Computed values

Crystal  Space group  System  experimental value  Method  Remark  Result
orthorhombic GaInTe₂  I222  -  -  DFT-PBE  -  volume per atom 30.9 Å³ per atom
rutile hafnium dioxide  -  (001) biaxial strain, ε = +3%  -  PET-OMat-S (machine-learned potential)  -  lowest optical phonon frequency at Γ (imaginary shown as negative) 97.53 cm^-1
trigonal GeSbCl  P3m1  -  -  DFT-PBE  -  E_form -0.09 eV/atom
TaNbRu2  P4/mmm  -  -  PET-OMat-S (machine-learned potential)  -  C44 68.57 GPa; Poisson's ratio (Voigt–Reuss–Hill average) 0.350; polycrystalline longitudinal sound velocity 5.159 km s⁻¹; isotropic aggregate V_S 2.477 km s⁻¹; Debye temperature from elastic constants 327.9 K
monoclinic WMn₃P₂As₂  Pm  (001) biaxial strain, ε = +1.2%  -  PET-OMat-S (machine-learned potential)  -  volume per atom 14.2 Å³ per atom
cubic Co₅N₈  F-43m  -  -  DFT-r2SCAN  doubtful: it includes the strain energy of another functional's geometry  E_form 0.68 eV/atom
wurtzite aluminium antimonide  P6₃mc  -  AlSb (F-43m): volume 28.86 Å³/atom (diffraction)  AM05  -  volume per atom 29.7 Å³ per atom
rock-salt lanthanum monoselenide  Fm-3m  external pressure of 1.5 GPa  -  rev-vdW-DF2  without LO-TO splitting  top zone-centre optical mode 189 cm^-1
AlBP₂  -  two-dimensional (2D) nanosheet  -  HSE06@PBE  -  electron affinity 3.29 eV
BiSbTe₃  -  two-dimensional (2D) nanosheet, in-plane ε_xx = ε_yy = +2%  -  PET-MAD-S 1.6 (machine-learned potential)  -  strain-induced change in total energy 4.911 meV per atom; average in-plane stress (tensile positive) 1.176 N/m
orthorhombic MgHg₂STe₂  Imm2  +1% [100] uniaxial strain  -  DFT-PBEsol  -  cell parameter a 4.511 Å; unit cell dimension b 4.473 Å; c-axis length 18.16 Å; theoretical density 6.461 g cm⁻³; average nearest-neighbor distance 2.662 Å; minimum distance from Hg to its nearest neighbors 2.623 Å
monoclinic Zn₂CdMgSe₄  Pm  (001) biaxial strain, ε = +0.8%  -  DFT-PBE  -  cell parameter a 6.933 Å; unit cell dimension b 4.210 Å; c-axis length 7.169 Å; theoretical density 4.630 g cm⁻³; average nearest-neighbor distance 2.529 Å; minimum distance from Zn to its nearest neighbors 2.489 Å
trigonal CdSiMoO₆  P312  +1.2% [1-100] uniaxial strain  -  HSE06@PBE  -  calculated direct gap E_g,dir 3.950 eV
Ta3VC4  P21/m  +1% biaxial strain in the (001) plane  -  DFT-PBE  -  average DOS within approximately ±0.4 eV of the Fermi level 0.384 states/eV per atom
SrAg2Al2  I4/mmm  -  -  revPBE  -  volume per atom 23.4 Å³ per atom
monoclinic SnGe₂Si₃N₈  Pm  external pressure of 15 GPa  -  optB88-vdW  -  m_e* 0.45 mₑ